Simulation summary

Task: estimate the PBEsol result for PtIrBaO6 [P312].
Answer: formation energy -1.22 eV/atom

Q: What does r²SCAN give for Mg3Au2In4 [C2/m] (remark: doubtful: it includes the strain energy of another functional's geometry)?
A: The formation energy is -0.30 eV/atom.

Q: What does HSE06 give for Cu3Ag4 [C2/m] (remark: doubtful: it includes the strain energy of another functional's geometry)?
A: The formation energy is 0.06 eV/atom.

Task: estimate the PBEsol result for FeNb2TaZr2 [C2/m].
Answer: formation energy -0.09 eV/atom

Task: estimate the PET-OMAD-S (machine-learned potential) result for PtTe2 (platinum ditelluride) [P6_3mc] (remark: doubtful: it includes the strain energy of another functional's geometry).
Answer: formation energy -0.34 eV/atom
Measurements on PtTe2 (P-3m1) find a formation enthalpy of -81 kJ/mol (powder, 298.15 K, calorimetry).

Q: What does WC give for ordered Si3.5Ge1.5C2 [R3]?
A: The formation energy is 0.12 eV/atom.

Task: estimate the HSE06 result for Zn2PdMg4 [R-3m] (remark: doubtful: it includes the strain energy of another functional's geometry).
Answer: formation energy -0.27 eV/atom

Task: estimate the r2SCAN+rVV10 result for MnFe4Ni15 [P4/mmm] (remark: doubtful: it includes the strain energy of another functional's geometry).
Answer: formation energy -0.15 eV/atom

Task: estimate the LDA result for ScK3H2F4 [C2/m] (remark: doubtful: it includes the strain energy of another functional's geometry).
Answer: formation energy -2.59 eV/atom

Q: What does rVV10 give for TiNb2Ge2 [P4/mbm] (remark: doubtful: it includes the strain energy of another functional's geometry)?
A: The formation energy is -0.46 eV/atom.

Q: What does PBEsol give for Ni2RhFe [I4/mmm]?
A: The formation energy is -0.03 eV/atom.

Q: What does HSE06 give for CrW2 [I4/mmm] (remark: doubtful: it includes the strain energy of another functional's geometry)?
A: The formation energy is 0.38 eV/atom.

Task: estimate the PBEsol result for TaTi3V4Si4 [I4mm].
Answer: formation energy -0.70 eV/atom

Q: What does r²SCAN give for ordered Cs0.25Rb0.75ScS2 [R3m]?
A: The formation energy is -2.00 eV/atom.

Task: estimate the HSE06 result for ordered Sn0.4Si0.2Ge0.4 [Cm].
Answer: formation energy 0.09 eV/atom

Task: estimate the MACE-MPA-0 (machine-learned potential) result for Al4GaInP2As4 [C2/m].
Answer: formation energy -0.17 eV/atom

Task: estimate the MACE-MPA-0 (machine-learned potential) result for RhPt4Cu7 [P-3m1].
Answer: formation energy -0.10 eV/atom

Q: What does HSE06 give for MoW2Ta [Imm2] (remark: doubtful: it includes the strain energy of another functional's geometry)?
A: The formation energy is -0.10 eV/atom.

Task: estimate the LDA result for IrLiRb2H6 [P-3m1] (remark: doubtful: it includes the strain energy of another functional's geometry).
Answer: formation energy -0.64 eV/atom

Q: What does optB88-vdW give for ordered AlAs0.5Sb0.5 [Pmc2_1]?
A: The formation energy is -0.41 eV/atom.

Task: estimate the LDA result for InBaP [Pnma] (remark: doubtful: it includes the strain energy of another functional's geometry).
Answer: formation energy -0.84 eV/atom

Q: What does r²SCAN give for Ag2Au3Ba3 [Cmcm]?
A: The formation energy is -0.62 eV/atom.

Q: What does SevenNet-l3i5 (machine-learned potential) give for Ga4P3Sb [Cm]?
A: The formation energy is -0.31 eV/atom.

Q: What does AM05 give for Sn3Hf5B4N4 [Cm] (remark: doubtful: it includes the strain energy of another functional's geometry)?
A: The formation energy is -0.77 eV/atom.

Task: estimate the SevenNet-0 (machine-learned potential) result for Zn3Hf3N [Fd-3m].
Answer: formation energy -0.75 eV/atom

Task: estimate the r2SCAN+rVV10+SOC result for ordered Hf0.5Ti0.5In0.5Al0.5 [I4/mmm].
Answer: formation energy -0.36 eV/atom

Q: What does LDA give for Na2LaSbTe4 [P2/m]?
A: The formation energy is -0.91 eV/atom.

Task: estimate the r²SCAN result for Hf2IrSi2 [P4/mbm].
Answer: formation energy -1.05 eV/atom

Task: estimate the PET-OMat-S (machine-learned potential) result for ordered MgS0.6Se0.4 [Immm].
Answer: formation energy -1.34 eV/atom

Task: estimate the r²SCAN result for Ta3S4 [P6_3/m].
Answer: formation energy -1.14 eV/atom

Q: What does PET-OMAD-S+D3(BJ) (machine-learned potential) give for ordered ZnS0.4Se0.2Te0.4 [R3m]?
A: The formation energy is -0.54 eV/atom.

Q: What does r²SCAN give for ordered Sc2S2.5Se0.5 [C2/m]?
A: The formation energy is -2.10 eV/atom.